trigonal CsMnBiCl₆(112̄0) (space group P312) (10.2 Å thick) was studied in PBEsol, where its ionization energy equals 5.48 eV.
Within r2SCAN, monoclinic MgSn₂O₃ (space group C2/m) is found to have a formation energy of -1.79 eV per atom.
A neutral Li-on-Mn antisite in LiZrMn2Se6 (space group P-3m1) (30-atom cell) was studied in r²SCAN+rVV10, where its mean outward shift of the defect site's first shell of neighbours equals 0.135 Å and its largest shift of a host atom equals 0.262 Å.
Within HSE06, the S(Se) defect (5-fold site) in monoclinic KZrSe₂F (space group P2₁/m) (1 out of 16) (remark: doubtful: it includes the strain energy of another functional's geometry) is found to have a substitution energy of -0.22 eV.
Within HSE03, the (010) surface of GaAlAsSb (space group Cm) (5.3 Å film) is found to have a calculated band gap of 0.00 eV.
Within HSE06, orthorhombic SrPb₂F₆(110) (space group Immm) (10.1 Å thick) is found to have an ionization energy of 7.48 eV.
Within vdW-DF, orthorhombic Ta₅W(100) (space group Cmmm) (13.8 Å thick) is found to have a work function of 4.27 eV.
monoclinic ordered Mg₀.₄Cd₀.₆Te(100) (space group C2) (10.2 Å thick) was studied in PBEsol, where its surface energy equals 0.54 J/m².
Within HISS, the (110) surface of GdRhSi (space group Pnma) (7.3 Å film) is found to have a magnetic moment of 2.59 μB per atom.
hexagonal Ti₄SnC₂Se(112̄0) (space group P6̄m2) (4.8 Å thick) was studied in PET-OMat-S (machine-learned potential), where its surface energy equals 1.87 J/m².
The (11-20) surface of In5NP2Sb2 (space group R3m) (8.4 Å film) was studied in HSE06, where its electron affinity equals 4.26 eV.
cubic silver molybdate (space group Fd3̄m) was studied in r2SCAN, where its volume equals 14.4 Å³ per atom. Experiment gives it a volume of 14.45 Å³/atom (298 K, diffraction).